Computed values

* HgTl2PbCl4 (space group C2/m): LDA energy of formation -1.00 eV per atom
* TiNbSb (space group I4/mmm, no. 139): PBEsol energy of formation -0.43 eV per atom
* SnPbSeTe (space group Pmc21): HSE06 (remark: doubtful: it includes the strain energy of another functional's geometry) energy of formation -0.41 eV per atom
* Ba₂RuRhGe₂ (space group P4̄m2, no. 115): SCAN+rVV10 energy of formation -0.68 eV per atom
* CuTeF₆ (space group Fm3̄m, no. 225): HSE06 (remark: doubtful: it includes the strain energy of another functional's geometry) energy of formation -1.80 eV per atom
* Ta₂W₂Al (space group I4/mmm, no. 139): PET-OMat-S (machine-learned potential) energy of formation -0.06 eV per atom
* ScZn₂ (space group P6/mmm, no. 191): PBEsol energy of formation -0.38 eV per atom
* KNaLi2Be4P4 (space group C2/m): r²SCAN+rVV10 energy of formation -0.59 eV per atom
* Ba₂OTe (space group P4/nmm, no. 129): r2SCAN energy of formation -2.49 eV per atom
* IrGe (space group P2₁3, no. 198): r²SCAN-L energy of formation -0.10 eV per atom [lab value: IrGe (Pnma): formation enthalpy -66.21 kJ/mol, or -0.3431 eV/atom (direct synthesis calorimetry)]
* Ba₂La₂TeS₃ (space group Cm, no. 8): PBEsol energy of formation -2.02 eV per atom
* NbRuAl (space group P-6m2): rMS-RPBEl energy of formation -0.30 eV per atom
* TaIrCo₄ (space group F4̄3m, no. 216): PET-OMat-S (machine-learned potential) energy of formation -0.20 eV per atom
* Ga₂B₄As₃Sb₃ (space group P3m1, no. 156): PET-OMat-S (machine-learned potential) energy of formation 0.17 eV per atom
* CuGeTe (space group Pmn21): r²SCAN+SOC energy of formation 0.11 eV per atom
* In₂Al₄N₃As₃ (space group P3m1, no. 156): MACE-MPA-0 (machine-learned potential) energy of formation -0.40 eV per atom